Fe$_{2}$CO [R$\bar{3}$m, no. 166] (ferromagnetic configuration) was studied in DFT-PBEsol, where its total magnetic moment per atom equals 0.96 μB per atom.
rock-salt cadmium telluride ((001) biaxial strain, ε$_{∥}$ = -4.5%, ε$_{⊥}$ = 0) was studied in DFT-r2SCAN, where its near-Fermi-level density of states (DOS, window half-width ≈ 0.2 eV) equals 0.303 states/eV per atom, its mean carrier speed at the Fermi energy equals 5.817 10⁵ m/s, its strain energy per atom equals 55.54 meV atom⁻¹ and its average of the two in-plane principal stresses (tension taken as positive) equals -7.797 GPa.
Cd$_{2}$ZnTe$_{3}$ [P3m1, no. 156] was studied in DFT (LDA), where its bulk modulus K equals 48 GPa.
SnSi$_{4}$Ge$_{5}$ [I$\bar{4}$m2, no. 119] was studied in DFT-PBE, where its enthalpy of formation equals 0.06 eV/atom.
Within DFT-r2SCAN, La2HfN2S2 [P-6m2] is found to have an enthalpy of formation of -1.68 eV/atom.
Experimentally, unstrained Ta2O5 (Pmmm) has a volume of 12.73 Å³/atom (diffraction). Within PET-OMat-S+D3(BJ) (machine-learned potential), Ta2O5 [Pmm2] (+2.4% biaxial strain in the (001) plane) is found to have a cell volume per atom of 13.0 Å³/atom.
Within MACE-MPA-0 (machine-learned potential), CrTi$_{2}$TaC$_{4}$ [Cmmm, no. 65] (+2% [001] uniaxial strain) is found to have a strain energy per atom of 5.373 meV atom⁻¹ and a σ (uniaxial, tension positive) of 8.637 GPa.
A two-dimensional (2D) nanosheet of tin disulfide (under an in-plane biaxial strain of +3%) was studied in PBEsol+D3(BJ), where its hole conductivity effective mass (directional harmonic mean) equals 0.489 m₀, its strain energy per atom equals 18.53 meV atom⁻¹ and its average in-plane stress σ$_{2D}$ (+ tensile, − compressive) equals 2.407 N/m.
Within DFT-PBE, Ba$_{2}$ZrPbO$_{6}$ [Fm$\bar{3}$m, no. 225] (biaxial ε$_{∥}$ = +2%, (111) plane) is found to have a cell volume per atom of 16.1 Å³/atom.
In the lab, CuScO2 (R-3m) shows a volume of 12.75 Å³/atom (diffraction). Within rigid-ion Morse (force field), delafossite CuScO2 [R-3m] is found to have a cell volume per atom of 12.7 Å³/atom.
Within DFT-PBEsol, SrScCuS3 [Cmcm] is found to have a calculated minimum direct band gap of 1.053 eV.
NiCu2Al [F-43m] was studied in DFT-r2SCAN (remark: without LO-TO splitting), where its highest optical phonon frequency at Γ equals 319 cm-1.
TaPt$_{2}$Si$_{3}$ [Pmc2$_{1}$, no. 26] was studied in DFT-r2SCAN, where its enthalpy of formation equals -0.63 eV/atom.
Ti3Nb3C4 [P3m1] (on the lattice of Ti3V3C4) was studied in DFT-PBE, where its near-Fermi-level density of states (DOS, window half-width ≈ 0.2 eV) equals 0.468 states/eV per atom.
MgZn3O4 [I-42m] (+1.5% biaxial strain in the (001) plane) was studied in rigid-ion Morse (force field), where its cell volume per atom equals 11.8 Å³/atom.
Within DFT-PBEsol, FeNiCdPb [P4mm, no. 99] is found to have a cell volume per atom of 16.3 Å³/atom.
Rb$_{2}$V$_{2}$CrO$_{7}$ [P$\bar{4}$2$_{1}$m, no. 113] was studied in PBE+U, where its calculated E$_{g}$ sampled on the k-grid (possibly larger than the full-zone gap, set to 0 when less than 0.1 eV) equals 2.10 eV.
TaSbO5 [I4mm] (at 6 GPa) was studied in MACE-MPA-0 (machine-learned potential), where its cell volume per atom equals 18.0 Å³/atom.
Within DFT-r2SCAN, LaLuS$_{3}$ [C2/m, no. 12] is found to have a cell volume per atom of 24.7 Å³/atom.
Within DFT (LDA), TiSi$_{5}$N$_{8}$ [I$\bar{4}$, no. 82] (3 GPa) (remark: doubtful) is found to have an average electron effective mass of 3.00 m₀.
Within DFT (LDA), Ag$_{2}$In$_{3}$ [C2/m, no. 12] (0.5 GPa) is found to have a calculated energy gap of 0.00 eV.
Within r2SCAN+D3(BJ), InGaS2 [R3m] is found to have an enthalpy of formation of -0.77 eV/atom.
Within DFT-r2SCAN, SrCaRu$_{2}$O$_{6}$ [Imm2, no. 44] (+2% [100] uniaxial strain, lateral dimensions fixed) is found to have a total magnetic moment per atom of 0.40 μB per atom.
arsenic triselenide [C2/m, no. 12] (biaxial ε$_{∥}$ = +1%, (100) plane) was studied in PBE+D3(BJ), where its strain energy per atom equals 1.446 meV atom⁻¹ and its average of the two in-plane principal stresses (tension taken as positive) equals 0.990 GPa.
In the lab, unstrained FeNi3 (Cu3Au type (L1_2), Pm-3m) shows an ordered moment of 2.97 μB (for Fe, 298 K, neutron diffraction and magnetization). Within optB88-vdW, FeNi$_{3}$ [Pm$\bar{3}$m, no. 221] (at the lattice parameters of FePd$_{3}$) is found to have a near-Fermi-level density of states (DOS, window half-width ≈ 0.2 eV) of 0.953 states/eV per atom, a mean carrier speed at the Fermi energy of 2.648 10⁵ m/s, a spin polarization near the Fermi level of -62.82 % and a highest spin magnetic moment among all atomic sites of 3.181 μ_B.
Within DFT-PBE, InAlPSb [R3m, no. 160] (remark: doubtful: the gap is so narrow that the bands may be crossed or inverted) is found to have a calculated minimum direct band gap of 0.051 eV.
Within PBE+D4, B$_{3}$N$_{2}$P [Amm2, no. 38] is found to have a calculated minimum direct band gap of 0.740 eV.
Within DFT (LDA), La2YLuO6 [Pm] (remark: doubtful) is found to have a hole conductivity effective mass (directional harmonic mean) of 4.308 m₀.
Within MACE-MPA-0 (machine-learned potential), SnSi7C8 [R3m] is found to have a cell volume per atom of 11.2 Å³/atom.
GdAlO3 [P3m1] was studied in DFT (LDA), where its average electron effective mass equals 0.35 m₀.
Within DFT-PBE, SnSi$_{7}$ [Pm, no. 6] (remark: without LO-TO splitting) is found to have a highest optical phonon frequency at Γ of 487 cm-1.
In the lab, CuCo2S4 (Fd-3m) at ambient pressure shows a volume of 15.14 Å³/atom (diffraction). spinel copper cobalt sulfide (2.5 GPa) was studied in DFT-PBEsol, where its cell volume per atom equals 14.2 Å³/atom.